Simulation summary

Formula	Space group	Theory	Result	measured
CaMg2Bi2	P-3m1	hybrid DFT (HSE06)	theoretical minimum direct energy gap 1.03 eV	-
CrB-type YSi	Cmcm	revTPSS	E_f -0.98 eV per atom	formation enthalpy -135 kJ/mol (298 K)
orthorhombic Na₂SiO₃	Cmc2₁, no. 36	BLYP	E_f -2.46 eV per atom	formation enthalpy -1554.9 kJ/mol (298 K)
triclinic K₂Mn(SO₄)₂·2H₂O	P1̄, no. 2	revTPSS	E_f -1.41 eV per atom	K2Mn(SO4)2(H2O)2 (phase not stated): formation enthalpy -1.697 eV/atom (298 K)
tetragonal SnCoCu₂S₄	I4̄2m, no. 121	r2SCAN+rVV10	cell volume per atom 19.1 Å3/atom	volume 19.63 Å³/atom (diffraction)
monoclinic WK₂O₄	C2/m, no. 12	r2SCAN+D3	length of lattice vector a 12.301 angstrom; length of lattice vector b 6.031 angstrom; lattice parameter c 7.465 angstrom; lattice parameter β 115.38 °	a = 12.39, b = 6.105, c = 7.56 Å (crystal structure determination, on the paper's own axes)
rock-salt TaC	Fm3̄m, no. 225	vdW-DF2	rigidity modulus μ of the isotropic aggregate 188 GPa; tensile modulus (isotropic) 463 GPa; Poisson coefficient ν in the isotropic approximation 0.229; elastic stiffness constant C11 611 GPa; elastic stiffness constant C12 122 GPa; elastic stiffness constant C13 122 GPa	shear modulus 220 GPa (B1, 300 K), Young's modulus 579 GPa, Poisson's ratio 0.24 (face centered cubic), C11 595 GPa (B1, single crystal, ultrasonics), C12 150 GPa (B1, single crystal, neutron data)
A15 Mo3Al	Pm-3n	r2SCAN0	length of lattice vector a 4.911 angstrom	a = 4.95 Å (A15)